DFT results

## orthorhombic W$_{5}$Pb (space group Cmmm)
BEEF-vdW results
heat of formation: 0.62 eV/atom

## Al2GaB6 (space group R-3m)
WC results
calculated E$_{g}$: 0.00 eV

## NaGeSb (space group P63mc), +1% biaxial strain in the (0001) plane
r²SCAN results
cell volume per atom: 28.2 Å^3/atom

## triclinic InAsS$_{3}$Se (space group P1)
r²SCAN results
mass density: 3.691 g/cc
average distance from each atom to its closest neighbor: 2.257 Å
lattice parameter along the a axis: 5.844 Å
lattice parameter b: 5.951 Å
length of lattice vector c: 6.254 Å
average distance from the In site to its 4 nearest neighbors: 2.525 Å

## Ba2SnO4 (space group P21/m), at 4 GPa
MACE-MPA-0 (machine-learned potential) results
cell volume per atom: 19.1 Å^3/atom
measured: Ba2SnO4 (I4/mmm) at ambient pressure: volume 16.17 Å³/atom (diffraction)

## hexagonal Sc$_{3}$Pd$_{2}$Al$_{3}$Si (space group P$\bar{6}$2m)
LDA results
cell volume per atom: 16.8 Å^3/atom

## Pt2CuAl (space group Fm-3m)
GGA-PBEsol results
density of states within about 0.2 eV of the Fermi energy: 0.459 states/eV per atom
average electron speed at the Fermi level: 6.232 10⁵ m/s
ΔE (vs. P4/mmm phase): 52.03 meV/atom

## rhombohedral TaMo$_{6}$ (space group R$\bar{3}$m)
r2SCAN+SOC results
density of states within about 0.2 eV of the Fermi energy: 0.472 states/eV per atom

## hexagonal AuCrO$_{2}$ (space group P6$_{3}$/mmc)
LDA+U results
remark: not the ground state
largest local spin magnetic moment μ$_{spin}$: 3.000 Bohr magnetons

## monoclinic Hf$_{2}$TiZrN$_{4}$ (space group P2/m)
MACE-MPA-0 (machine-learned potential) results
remark: without LO-TO splitting
highest phonon wavenumber at q = 0 (without LO–TO splitting): 538 cm-1

## trigonal TaWS$_{3}$Se (space group P3m1)
rVV10 results
remark: without LO-TO splitting
highest phonon wavenumber at q = 0 (without LO–TO splitting): 395 cm-1

## AlSb, [110], [001] shear strain component = +2.25%
DSH results
calculated minimum direct band gap: 2.209 eV
measured: unstrained AlSb (F-43m): smallest direct gap 2.15 eV

## rhombohedral La$_{2}$ZnPtO$_{6}$ (space group R$\bar{3}$)
GGA-PBEsol results
CBM effective mass: 1.45 m_e

## rhombohedral NaHfS$_{2}$ (space group R$\bar{3}$m)
LDA (VWN) results
density of states within about 0.2 eV of the Fermi energy: 0.349 states/eV per atom
average electron speed at the Fermi level: 5.858 10⁵ m/s

## cubic Sr$_{2}$FeTaO$_{6}$ (space group Fm$\bar{3}$m)
SCAN results
remark: not the ground state
net magnetic moment μ: 0.50 μB/atom

## cubic HfZrMn$_{4}$ (space group F$\bar{4}$3m), +1% [110] uniaxial strain
r²SCAN results
remark: doubtful
cell volume per atom: 14.5 Å^3/atom